Simulation summary

* Bi3Sb3S4Te5 (P1), sheet, 1 layer: DFT-LDA (remark: doubtful) ionization potential 5.39 eV
* Ag2GeS3 (Cm), Pd substituting for Ag, 1 in 12: GGA-PBEsol calculated occupied-unoccupied gap 0.000 eV, calculated largest eigenvalue gap in the neighborhood of the Fermi level 0.314 eV; vs lab value: Ag2GeS3 (Cmc21): optical gap = 2.04 eV (extrapolated as for an indirect gap, at an unstated temperature, by diffuse reflectance, on a polycrystalline sample)
* Ni3Cu2Al (P-3m1), (0001) surface, film thickness 12.3 Å: BEEF-vdW work function Φ 5.05 eV
* 2H-Au, (11-20) surface, film thickness 8.6 Å: r²SCAN (remark: doubtful) surface formation energy 0.95 J/m2; vs lab value: Au (Fm-3m): mean surface energy = 1.39 J/m² (at the melting point)
* Ti3Mo5 (C2/m): GGA-PBEsol (remark: without LO-TO splitting) highest optical phonon frequency at Γ 296 cm-1
* Zr2NbTe6 (C2/m), two-dimensional crystal, 1-layer: HISS work function Φ 4.88 eV
* ordered V3As0.5P0.5 (Pm-3): mBEEF (remark: doubtful: it includes the strain energy of another functional's geometry) mixing enthalpy with respect to Pm-3n V3P and Pm-3n V3As 7.486 meV atom⁻¹
* Ba8Rh3Ag (R-3m), neutral Ba interstitial, 24 atoms/cell: r²SCAN+SOC DOS within ~0.4 eV of EF 0.683 states/eV per atom
* Sc4Ru2PdGa (R-3m): HSE DOS within ~0.4 eV of EF 0.355 states/eV per atom
* GeC (P-6m2): r²SCAN+D3(BJ) atomic volume 12.0 Å³/atom
* AlBN2 (Pc), (010) surface, film thickness 16.9 Å: HSE ionization potential 5.65 eV
* ordered NbW0.5Mo0.5Se4 (P1), neutral Se vacancy (site 7 of 8), 24-atom supercell, referenced to the pure elements: PET-OMAD-S (machine-learned potential) (remark: doubtful: it includes the strain energy of another functional's geometry) E_f 3.21 eV